Computed values

BEEF-vdW run on SnTeS4 in P2/m (remark: without LO-TO splitting) finished: highest zone-center phonon frequency = 316 cm-1
r2SCAN meta-GGA run on Cd4Be2STe5 in P3m1 (remark: without LO-TO splitting) finished: highest zone-center phonon frequency = 516 cm-1
HSE12s run on NaHgSbTe4 in I-4 (remark: without LO-TO splitting) finished: highest zone-center phonon frequency = 207 cm-1
r2SCAN meta-GGA run on BaAg2SiTe3Se in Cm (remark: without LO-TO splitting) finished: highest zone-center phonon frequency = 397 cm-1
HSE06 hybrid DFT run on ScNb2Mn3 in P4/mmm (remark: without LO-TO splitting) finished: highest zone-center phonon frequency = 233 cm-1
PET-OMat-S (machine-learned potential) run on Cr2IrAu5 in I4/mmm (remark: without LO-TO splitting) finished: highest zone-center phonon frequency = 197 cm-1
DFT (PBEsol) run on HgZnSeTe in Cc (remark: without LO-TO splitting) finished: highest zone-center phonon frequency = 214 cm-1
r2SCAN meta-GGA run on InTaO4 in Cmmm (remark: without LO-TO splitting) finished: highest zone-center phonon frequency = 813 cm-1; vs lab value: InTaO4 (P2/c): highest zone-centre phonon 829 cm⁻¹ (powder, Raman scattering)
DFT (PBEsol) run on Hf2GeTiO8 in Cmm2 (remark: without LO-TO splitting) finished: highest zone-center phonon frequency = 798 cm-1
DFT (PBEsol) run on TaRu3Ge2 in P4/mmm, -1.6% axial strain in the [001] direction (remark: without LO-TO splitting) finished: highest zone-center phonon frequency = 261 cm-1
PET-OMAD-S+D3(BJ) (machine-learned potential) run on Ca2Ga2S5 in P-3m1 (remark: without LO-TO splitting) finished: highest zone-center phonon frequency = 463 cm-1
DFT (PBEsol) run on SiSe2 in Cc (remark: without LO-TO splitting) finished: highest zone-center phonon frequency = 453 cm-1; vs lab value: SiSe2 (bulk chain structure of edge-sharing tetrahedra, Ibam): highest zone-centre phonon 515 cm⁻¹ (Raman)
HSE06 hybrid DFT run on HfNb3C4 in Pm-3m (remark: without LO-TO splitting) finished: highest zone-center phonon frequency = 663 cm-1
r2SCAN meta-GGA run on SrPtSn2Si in I4mm (remark: without LO-TO splitting) finished: highest zone-center phonon frequency = 357 cm-1
r2SCAN meta-GGA run on Hf3WO8 in Immm (remark: without LO-TO splitting) finished: highest zone-center phonon frequency = 781 cm-1
r2SCAN meta-GGA run on Cs2PbCl2At2 in I4/mmm, +1% axial strain in the [110] direction (remark: without LO-TO splitting) finished: highest zone-center phonon frequency = 110 cm-1
DFT (PBEsol) run on CaB2S4 in Cccm (remark: without LO-TO splitting) finished: highest zone-center phonon frequency = 801 cm-1
DFT (PBEsol) run on InBN2 in P-4m2, -1.5% isotropic strain within the (110) plane (remark: without LO-TO splitting) finished: highest zone-center phonon frequency = 891 cm-1
MACE-MPA-0+D3(BJ) (machine-learned potential) run on SbSBr in C2/m, at 2 GPa (remark: without LO-TO splitting) finished: highest zone-center phonon frequency = 320 cm-1
PET-MAD-S 1.6 (machine-learned potential) run on Ir5Pt in Cmmm, +2% biaxial strain in the (001) plane, other dimensions held (remark: without LO-TO splitting) finished: highest zone-center phonon frequency = 176 cm-1
PET-OMat-S (machine-learned potential) run on Lu4InGaN6 in P2/m (remark: without LO-TO splitting) finished: highest zone-center phonon frequency = 594 cm-1
SevenNet-l3i5 (machine-learned potential) run on TiCo2Pt in P4/mmm, -0.75% isotropic strain within the (001) plane (remark: without LO-TO splitting) finished: highest zone-center phonon frequency = 235 cm-1
HSE06 hybrid DFT run on ZrIn2Al in I4/mmm (remark: without LO-TO splitting) finished: highest zone-center phonon frequency = 279 cm-1
DFT (PBEsol) run on Ga2AlP3 in I-4m2, +1.5% isotropic strain within the (001) plane (remark: without LO-TO splitting) finished: highest zone-center phonon frequency = 433 cm-1